Calculated properties

MS2 run on Cr2AlC MAX phase [P63/mmc] finished: G_iso = 132 GPa, Young's modulus (isotropic average) = 315 GPa, ν_iso = 0.189, C11 = 345 GPa, C12 = 64.3 GPa, C13 = 91.0 GPa; vs lab value: shear modulus = 105 GPa (polycrystal, ultrasonic speeds of sound), Young's modulus = 282 GPa (polycrystal, parallel to compaction direction, sample density 4.94 g/cm3), Poisson's ratio = 0.2
optB88-vdW run on NaTl-type LiIn finished: G_iso = 8.01 GPa, Young's modulus (isotropic average) = 22.3 GPa, ν_iso = 0.389, C11 = 34.1 GPa, C12 = 33.1 GPa, C13 = 33.1 GPa; vs lab value: C11 = 55.89 GPa (single crystal, 293 K, ultrasonic), C12 = 41.69 GPa (single crystal, 293 K, ultrasonic)
LAK run on cubic SrCl2 finished: G_iso = 16.3 GPa, Young's modulus (isotropic average) = 43.3 GPa, ν_iso = 0.329, C11 = 79.6 GPa, C12 = 23.4 GPa, C13 = 23.4 GPa; vs lab value: shear modulus = 14.34 GPa (fluorite, single crystal, 300 K, isotropic Hill average from single-crystal elastic constants, ultrasonic pulse), Poisson's ratio = 0.327 (fluorite, single crystal, 298 K, isotropic Hill average from single-crystal elastic constants, Brillouin scattering), C11 = 70.2 GPa (195 K, ultrasonic pulse echo), C12 = 16.4 GPa (195 K, ultrasonic pulse echo)
r2SCAN+D3 run on NaCrSi2O6 pyroxene finished: G_iso = 81.2 GPa, Young's modulus (isotropic average) = 203 GPa, ν_iso = 0.250, C11 = 239 GPa, C12 = 95.0 GPa, C13 = 61.8 GPa
r2SCAN+rVV10 run on cubic Lu2O3 finished: G_iso = 74.7 GPa, Young's modulus (isotropic average) = 195 GPa, ν_iso = 0.306, C11 = 251 GPa, C12 = 125 GPa, C13 = 125 GPa; vs lab value: shear modulus = 69.31 GPa (Mn2O3 type, polycrystal, 293 K, 96% dense, resonance), Young's modulus = 178 GPa (ceramic), Poisson's ratio = 0.287 (Mn2O3 type, polycrystal, 293 K, 96% dense, resonance)
OFR2 run on rocksalt VN [#225] finished: G_iso = 166 GPa, Young's modulus (isotropic average) = 429 GPa, ν_iso = 0.289, C11 = 657 GPa, C12 = 180 GPa, C13 = 180 GPa; vs lab value: shear modulus = 142 GPa (NaCl type), Young's modulus = 357 GPa (NaCl type); VN (Fm-3m): Poisson's ratio = 0.256 (film, VRH average of measured elastic constants), C12 = 135 GPa (film, line-focus acoustic microscopy); VN (cubic, Fm-3m): C11 = 537 GPa (epitaxial single-crystal film on MgO(001), 2.6 um thick, SAW velocity directional variation)
vdW-DF3-opt2 run on CeAl2 [#227] finished: G_iso = 48.4 GPa, Young's modulus (isotropic average) = 120 GPa, ν_iso = 0.234, C11 = 160 GPa, C12 = 32.2 GPa, C13 = 32.2 GPa; vs lab value: Poisson's ratio = 0.168
r2SCAN+rVV10 run on PbFeO(BO3) [#62] finished: G_iso = 37.1 GPa, Young's modulus (isotropic average) = 95.7 GPa, ν_iso = 0.289, C11 = 70.7 GPa, C12 = 41.3 GPa, C13 = 80.2 GPa
AM05 run on AlSb finished: G_iso = 29.8 GPa, Young's modulus (isotropic average) = 75.2 GPa, ν_iso = 0.262, C11 = 80.5 GPa, C12 = 38.6 GPa, C13 = 38.6 GPa; vs lab value: shear modulus = 31.9 GPa, Young's modulus = 79.4 GPa (zincblende, isotropic polycrystal average), Poisson's ratio = 0.26 (polycrystal, 298 K), C11 = 89.39 GPa (sphalerite, 300 K, ultrasonic wave propagation), C12 = 43.4 GPa
r2SCANh run on Cs2CuCl4 [#62] finished: G_iso = 4.54 GPa, Young's modulus (isotropic average) = 12.3 GPa, ν_iso = 0.352, C11 = 23.2 GPa, C12 = 6.9 GPa, C13 = 11.0 GPa
r2SCAN+D4 run on cubic BaZrO3 finished: G_iso = 102 GPa, Young's modulus (isotropic average) = 253 GPa, ν_iso = 0.244, C11 = 324 GPa, C12 = 85.7 GPa, C13 = 85.7 GPa; vs lab value: shear modulus = 97.2 GPa (polycrystal, 96% dense, 298 K), Young's modulus = 243 GPa, Poisson's ratio = 0.237 (polycrystal, 96% dense, 298 K)
BLYP run on cubic BaTiO3 [Pm-3m] finished: G_iso = 98.9 GPa, Young's modulus (isotropic average) = 244 GPa, ν_iso = 0.233, C11 = 257 GPa, C12 = 99.6 GPa, C13 = 99.6 GPa; vs lab value: Young's modulus = 120 GPa (cubic, ceramic, above Tc), C11 = 214 GPa (cubic), C12 = 140 GPa (cubic); BaTiO3 (P4mm): shear modulus = 37 GPa (298 K), Poisson's ratio = 0.31 (polycrystal)
vdW-DF3-opt2 run on hcp Ru [P63/mmc] finished: G_iso = 205 GPa, Young's modulus (isotropic average) = 510 GPa, ν_iso = 0.243, C11 = 597 GPa, C12 = 194 GPa, C13 = 182 GPa; vs lab value: shear modulus = 190.9 GPa (single crystal, 295 K), Young's modulus = 413.8 GPa (hcp), Poisson's ratio = 0.25 (hcp), C11 = 576.3 GPa, C12 = 187.8 GPa (hcp, single crystal, 298 K, adiabatic), C13 = 168 GPa (hcp, 300 K)
SCAN run on rocksalt CsF [#225] finished: G_iso = 11.2 GPa, Young's modulus (isotropic average) = 29.6 GPa, ν_iso = 0.321, C11 = 54.7 GPa, C12 = 14.1 GPa, C13 = 14.1 GPa; vs lab value: shear modulus = 9.61 GPa (NaCl structure, polycrystal, 298 K, Voigt-Reuss-Hill average of single-crystal constants, from single-crystal elastic constants), Young's modulus = 25.41 GPa (NaCl structure, polycrystal, 298 K, Voigt-Reuss-Hill average of single-crystal constants, from single-crystal elastic constants), Poisson's ratio = 0.323 (NaCl structure, polycrystal, 298 K, Voigt-Reuss-Hill average of single-crystal constants, from single-crystal elastic constants), C11 = 44.06 GPa (NaCl structure), C12 = 13.8 GPa (NaCl structure)
revPBE run on B2 TiCo [Pm-3m] finished: G_iso = 68.3 GPa, Young's modulus (isotropic average) = 179 GPa, ν_iso = 0.310, C11 = 249 GPa, C12 = 112 GPa, C13 = 112 GPa; vs lab value: shear modulus = 54 GPa, Young's modulus = 143 GPa, C11 = 203 GPa (rectangular parallelepiped resonance), C12 = 129 GPa (rectangular parallelepiped resonance)
r²SCAN run on defect stannite HgIn2Te4 finished: G_iso = 14.3 GPa, Young's modulus (isotropic average) = 36.6 GPa, ν_iso = 0.279, C11 = 40.1 GPa, C12 = 26.0 GPa, C13 = 19.9 GPa; vs lab value: C11 = 43.1 GPa (defect stannite, single crystal, 77 K, ultrasonic), C12 = 25.4 GPa (defect stannite, single crystal, 77 K, ultrasonic), C13 = 21.8 GPa (defect stannite, single crystal, 77 K, ultrasonic)
LAK run on EuO [Fm-3m] finished: G_iso = 62.1 GPa, Young's modulus (isotropic average) = 157 GPa, ν_iso = 0.267, C11 = 214 GPa, C12 = 62.2 GPa, C13 = 62.2 GPa; vs lab value: C11 = 192 GPa (78 K), C12 = 42.5 GPa (single crystal, 78 K, ultrasonic velocities)
GGA-PBEsol run on perovskite EuMnO3 finished: G_iso = 75.6 GPa, Young's modulus (isotropic average) = 197 GPa, ν_iso = 0.302, C11 = 240 GPa, C12 = 102 GPa, C13 = 121 GPa
optB86b-vdW run on delafossite CoPdO2 finished: G_iso = 88.1 GPa, Young's modulus (isotropic average) = 233 GPa, ν_iso = 0.322, C11 = 324 GPa, C12 = 128 GPa, C13 = 141 GPa
RPBE run on B2 CsI finished: G_iso = 2.95 GPa, Young's modulus (isotropic average) = 7.73 GPa, ν_iso = 0.309, C11 = 17.0 GPa, C12 = 1.6 GPa, C13 = 1.6 GPa; vs lab value: shear modulus = 7.1 GPa (cubic, 293 K, polycrystalline average calculated from single-crystal elastic data), Young's modulus = 18 GPa, Poisson's ratio = 0.26 (CsCl type), C11 = 24.6 GPa (B2, single crystal, 298 K), C12 = 6.61 GPa (CsCl type, single crystal, 298 K, adiabatic)
LAK run on orthorhombic CrAs finished: G_iso = 67.1 GPa, Young's modulus (isotropic average) = 163 GPa, ν_iso = 0.212, C11 = 175 GPa, C12 = 60.3 GPa, C13 = 60.5 GPa
r2SCAN+D4 run on CaPtO3 [#63] finished: G_iso = 82.2 GPa, Young's modulus (isotropic average) = 213 GPa, ν_iso = 0.295, C11 = 379 GPa, C12 = 105 GPa, C13 = 72.0 GPa
PBE+D3 run on Ca2N [R-3m] finished: G_iso = 16.9 GPa, Young's modulus (isotropic average) = 44.1 GPa, ν_iso = 0.305, C11 = 105 GPa, C12 = 28.8 GPa, C13 = 6.9 GPa
rVV10 run on Ta [#229] finished: G_iso = 66.3 GPa, Young's modulus (isotropic average) = 179 GPa, ν_iso = 0.348, C11 = 260 GPa, C12 = 165 GPa, C13 = 165 GPa; vs lab value: shear modulus = 69 GPa (annealed), Young's modulus = 186 GPa (body-centered cubic, 298 K), Poisson's ratio = 0.342 (fiber), C11 = 267 GPa (bcc, single crystal, 298 K), C12 = 157.4 GPa (single crystal, 300 K, adiabatic)
rVV10 run on zincblende BeTe finished: G_iso = 39.6 GPa, Young's modulus (isotropic average) = 96.2 GPa, ν_iso = 0.214, C11 = 94.8 GPa, C12 = 36.7 GPa, C13 = 36.7 GPa; vs lab value: BeTe (F-43m): C11 = 89 GPa (film, Raman frequencies of folded acoustic phonons)
optB88-vdW run on wurtzite CuH finished: G_iso = 31.8 GPa, Young's modulus (isotropic average) = 86.9 GPa, ν_iso = 0.364, C11 = 150 GPa, C12 = 86.4 GPa, C13 = 84.4 GPa
r2SCAN+rVV10 run on BaMn2P2 [#139] finished: G_iso = 38.6 GPa, Young's modulus (isotropic average) = 94.5 GPa, ν_iso = 0.225, C11 = 129 GPa, C12 = 16.7 GPa, C13 = 33.2 GPa
rVV10 run on zinc-blende BP [F-43m] finished: G_iso = 162 GPa, Young's modulus (isotropic average) = 362 GPa, ν_iso = 0.119, C11 = 337 GPa, C12 = 69.3 GPa, C13 = 69.3 GPa; vs lab value: shear modulus = 136 GPa, Young's modulus = 324 GPa, Poisson's ratio = 0.19, C11 = 315 GPa (zincblende), C12 = 100 GPa (zincblende, 298 K, Brillouin scattering)
HSE06+D3 run on BaMnF4 [Cmc21] finished: G_iso = 24.1 GPa, Young's modulus (isotropic average) = 63.5 GPa, ν_iso = 0.319, C11 = 143 GPa, C12 = 39.4 GPa, C13 = 59.8 GPa
r2SCAN+U run on Cs2KMnF6 [Fm-3m] finished: G_iso = 18.6 GPa, Young's modulus (isotropic average) = 48.1 GPa, ν_iso = 0.295
revTPSS run on B2 NiAl [Pm-3m] finished: G_iso = 81.1 GPa, Young's modulus (isotropic average) = 211 GPa, ν_iso = 0.302, C11 = 229 GPa, C12 = 152 GPa, C13 = 152 GPa; vs lab value: shear modulus = 71.5 GPa (polycrystal, 295 K), Young's modulus = 188 GPa (polycrystal, 298 K), Poisson's ratio = 0.31 (CsCl type (B2)), C11 = 204.6 GPa (single crystal), C12 = 135.4 GPa (single crystal)
PBE+U run on pyrite-type NiS2 finished: G_iso = 52.8 GPa, Young's modulus (isotropic average) = 129 GPa, ν_iso = 0.218, C11 = 141 GPa, C12 = 43.4 GPa, C13 = 43.4 GPa